* ZrWSn2Se3S5 [P1]: DFT (PBEsol) volume per atom 24.0 A^3/atom
* rhombohedral alite (Ca3SiO5): DFT (PBEsol) volume per atom 13.5 A^3/atom; vs measured: volume 13.10 Å³/atom (diffraction)
* Al8Pt3Cu [Pm-3m, cubic]: EAM (force field) volume per atom 16.7 A^3/atom
* NiPtMoW [Pmmm, orthorhombic]: DFT (PBEsol) volume per atom 14.0 A^3/atom
* CdAuCs2I [P4/nmm, tetragonal], under 4 GPa: PET-OMat-S (machine-learned potential) volume per atom 35.9 A^3/atom
* MgGeN2 [R3m, rhombohedral], -0.5% [0001] uniaxial strain: PET-MAD-S 1.6 (machine-learned potential) volume per atom 11.9 A^3/atom
* Zn3IrTi4 [P4/mmm, tetragonal]: PET-OMat-S (machine-learned potential) volume per atom 15.4 A^3/atom
* Pt3TeS5 [Cm, monoclinic]: DFT (LDA) volume per atom 18.5 A^3/atom
* TiAl2MgO6 [R3, rhombohedral], -3.6% [0001] uniaxial strain: rigid-ion Morse (force field) volume per atom 9.2 A^3/atom
* Ag3Y2 [I4/mmm, tetragonal]: SevenNet-0 (machine-learned potential) volume per atom 22.8 A^3/atom
* Na3TeF [Pm-3m]: r²SCAN+D4 volume per atom 20.2 A^3/atom
* SrCO3 [R3m, rhombohedral]: DFT (r2SCAN) volume per atom 12.8 A^3/atom; vs measured: SrCO3 (Pnma): volume 12.76 Å³/atom (diffraction)
* Ga2Ir2Gd [I4/mmm, tetragonal]: DFT (r2SCAN) volume per atom 17.9 A^3/atom
* Ge2BiGaTe5 [Cm, monoclinic]: MACE-MPA-0 (machine-learned potential) volume per atom 32.5 A^3/atom
* Co2ScB2 [Fddd, orthorhombic]: DFT (r2SCAN) volume per atom 11.0 A^3/atom
* Co2LaSrN2 [P-4m2, tetragonal]: DFT (PBEsol) volume per atom 15.9 A^3/atom
* MgCrO4 [Cmcm]: DFT (PBEsol) volume per atom 12.1 A^3/atom; vs measured: volume 11.78 Å³/atom (diffraction)
* ordered Mg0.25Cd0.75Se0.5S0.5 [Cmm2, orthorhombic]: DFT (PBEsol) volume per atom 25.9 A^3/atom
* PdRaBaO3 [C2/c, monoclinic]: GAM volume per atom 19.4 A^3/atom
* NbScO4 [C2/m, monoclinic], under biaxial strain of +1.6% in the (001) plane: DFT (r2SCAN) volume per atom 14.0 A^3/atom
* VCsOBrCl3 [P1, triclinic], under biaxial strain of +1% in the (100) plane: DFT (r2SCAN) volume per atom 29.4 A^3/atom
* SbI3Br2Cl6 [P-1, triclinic], under 3 GPa: r²SCAN+D3(BJ) volume per atom 27.8 A^3/atom
* WV4C4 [I4/m, tetragonal]: DFT (PBEsol) volume per atom 9.8 A^3/atom
* BiSn6Au3Sb2 [C2/m, monoclinic]: DFT (PBEsol) volume per atom 25.4 A^3/atom